Calculated properties

1. BaSb2 (P6/mmm): GGA-PBE cell length a 5.195 angstrom, c-axis lattice parameter 4.702 angstrom, density 5.754 g/cm³, average nearest-neighbor distance ⟨d_NN⟩ 3.270 angstrom
2. LiSbCl2I2 (P3m1), pressurized to 3 GPa: PBE+D3(BJ) cell length a 3.658 angstrom, c-axis lattice parameter 12.66 angstrom, density 5.132 g/cm³, average nearest-neighbor distance ⟨d_NN⟩ 2.740 angstrom, average Li-site bond length (6 nearest neighbors) 2.672 angstrom
3. WZrS2Te2 (P-6m2): rVV10 cell length a 3.597 angstrom, c-axis lattice parameter 13.12 angstrom, density 6.712 g/cm³, average nearest-neighbor distance ⟨d_NN⟩ 2.691 angstrom, shortest S–X distance (X in the first shell) 2.611 angstrom, longest S bond length in the first coordination shell 2.611 angstrom
4. Nb2SC MAX phase (P63/mmc): GGA-PBEsol cell length a 3.265 angstrom, c-axis lattice parameter 11.55 angstrom, density 7.162 g/cm³, average nearest-neighbor distance ⟨d_NN⟩ 2.288 angstrom; vs experiment: a = 3.299 Å (293 K, powder XRD)
5. Na2MgC2O6 (R-3), at 5 GPa: GGA-PBE cell length a 4.917 angstrom, c-axis lattice parameter 16.01 angstrom, density 2.828 g/cm³, average nearest-neighbor distance ⟨d_NN⟩ 1.547 angstrom, shortest Na–X distance (X in the first shell) 2.296 angstrom, longest Na bond length in the first coordination shell 2.296 angstrom; vs experiment: Na2MgC2O6 (R-3) at ambient pressure: a = 4.96, c = 16.53 Å; Na2MgC2O6 (eitelite, R-3) at ambient pressure: density = 2.74 g/cm³ (X-ray density)
6. WMo3N4 (P2/m), -1% uniaxial strain along [010]: GGA-PBEsol cell length a 4.918 angstrom, cell parameter along the b axis 2.807 angstrom, c-axis lattice parameter 5.677 angstrom, density 11.18 g/cm³, average nearest-neighbor distance ⟨d_NN⟩ 2.157 angstrom, shortest W–X distance (X in the first shell) 2.154 angstrom
7. cobalt(II) chromite (Fd-3m): GGA-PBEsol (remark: doubtful: a missing or small moment may come from starting with too little spin, or none) cell length a 8.005 angstrom, density 5.877 g/cm³, average nearest-neighbor distance ⟨d_NN⟩ 1.861 angstrom; vs experiment: a = 8.333 Å (cubic normal spinel, 300 K, powder XRD), density = 5.14 g/cm³ (cubic)
8. In2GaAlN4 (P3m1), ordered P3m1 structure with 20% unlike-atom pairs: GGA-PBEsol cell length a 3.333 angstrom, c-axis lattice parameter 10.94 angstrom, density 6.032 g/cm³, average nearest-neighbor distance ⟨d_NN⟩ 1.989 angstrom
9. lead ferrotantalate (Fm-3m), nonmagnetic calculation: r2SCAN meta-GGA cell length a 7.838 angstrom, density 10.31 g/cm³, average nearest-neighbor distance ⟨d_NN⟩ 2.105 angstrom
10. AgCuAl3 (P2/m), [100] axis strained uniaxially by +0.5%: GGA-PBEsol cell length a 5.309 angstrom, cell parameter along the b axis 4.100 angstrom, c-axis lattice parameter 7.499 angstrom, density 5.177 g/cm³, average nearest-neighbor distance ⟨d_NN⟩ 2.539 angstrom, shortest Al–X distance (X in the first shell) 2.506 angstrom
11. Ru5Pt3Ag2 (Cmmm), [100] axis strained uniaxially by -3%: GGA-PBE cell length a 3.759 angstrom, cell parameter along the b axis 19.60 angstrom, c-axis lattice parameter 4.054 angstrom, density 14.52 g/cm³, average nearest-neighbor distance ⟨d_NN⟩ 2.681 angstrom, shortest Pt–X distance (X in the first shell) 2.708 angstrom
12. WMoN2 (P-3m1), under biaxial strain of +0.8% in the (0001) plane: GGA-PBE cell length a 2.882 angstrom, c-axis lattice parameter 5.716 angstrom, density 12.43 g/cm³, average nearest-neighbor distance ⟨d_NN⟩ 2.190 angstrom, shortest Mo–X distance (X in the first shell) 2.200 angstrom, longest Mo bond length in the first coordination shell 2.200 angstrom
13. MnFe3 (Pm-3m): GGA-PBEsol (remark: doubtful) cell length a 3.416 angstrom, density 9.269 g/cm³, average nearest-neighbor distance ⟨d_NN⟩ 2.415 angstrom, shortest Mn–X distance (X in the first shell) 2.415 angstrom, longest Mn bond length in the first coordination shell 2.415 angstrom
14. Li2InSn (Fm-3m), pressurized to 2 GPa: GGA-PBEsol cell length a 6.627 angstrom, density 5.646 g/cm³, average nearest-neighbor distance ⟨d_NN⟩ 2.870 angstrom, shortest Li–X distance (X in the first shell) 2.870 angstrom, longest Li bond length in the first coordination shell 2.870 angstrom, volume change -4.459 %
15. wurtzite indium monoantimonide (P63mc), under biaxial strain of +1.6% in the (0001) plane: GGA-PBE cell length a 4.756 angstrom, c-axis lattice parameter 7.641 angstrom, density 5.250 g/cm³, average nearest-neighbor distance ⟨d_NN⟩ 2.887 angstrom, shortest In–X distance (X in the first shell) 2.887 angstrom, longest In bond length in the first coordination shell 2.900 angstrom; vs experiment: InSb (P63mc): a = 4.571, c = 7.522 Å (nanostructure, X-ray diffraction); unstrained InSb (cubic, F-43m): density = 5.775 g/cm³ (300 K)
16. PtCu5Al2 (R-3m): GGA-PBE cell length a 4.189 angstrom, c-axis lattice parameter 20.55 angstrom, density 9.037 g/cm³, average nearest-neighbor distance ⟨d_NN⟩ 2.504 angstrom